Simulation summary

MACE-MPA-0+D3(BJ) (machine-learned potential) gives NaAgGa2S4 (space group I-4) an incompressibility of 51 GPa.
In experiments on unstrained HfO2 (phase not stated), the band gap is 5.9 eV. CAM-B3LYP predicts that HfO2 (space group Pca21) (+1% uniaxial strain along [100]) has a calculated band-gap energy of 9.28 eV.
HSE06 predicts that Ca2ZnNiRu (space group Cm) has an atomic volume of 20.5 Å^3/atom.
LDA+U predicts that Cu3 O3 Te1 V1 (space group R3m, no. 160) has an incompressibility of 40 GPa.
r2SCAN gives Br3 Cl3 Rb2 Te1 (space group Cm, no. 8) an average distance from Br to the nearest atom of 2.712 Å and an average distance from Cl to the nearest atom of 2.556 Å.
r2SCAN gives Ce1 Pd1 Sb1 (space group P6_3/mmc, no. 194) (remark: without LO-TO splitting) a highest Γ-point phonon frequency of 188 1/cm.
vdW-DF3-opt1 gives Te (space group P3_121, no. 152) (strained +3% in shear between [0001] and [1-100]) (remark: doubtful: it relaxed to a cell whose proportions differ from the given one's by over 8%) a softest optical mode frequency at q = 0 (negative if unstable) of 79.02 1/cm.
In experiments on Nb2 Se3 (P21/m), the band gap is 0 eV (a metal, no gap). PBEsol predicts that Nb2 Se3 (space group P2_1/m, no. 11) has a calculated band-gap energy of 0.00 eV.
PET-OMat-S (machine-learned potential) predicts that Ag1 Pd2 Sc1 (space group P4/mmm, no. 123) (remark: without LO-TO splitting) has a highest Γ-point phonon frequency of 200 1/cm.
PBEsol predicts that Cl6 Cs1 Ga1 Pb1 (space group P312, no. 149) (remark: without LO-TO splitting) has a highest Γ-point phonon frequency of 267 1/cm.
SCAN+rVV10 gives F6 Hf1 Mg1 (space group Fm-3m, no. 225) a formation enthalpy of -4.05 eV/atom.
SCAN+rVV10 predicts that C1 La1 Mg1 Ti2 (space group P4/mmm, no. 123) has a formation enthalpy of -0.04 eV/atom.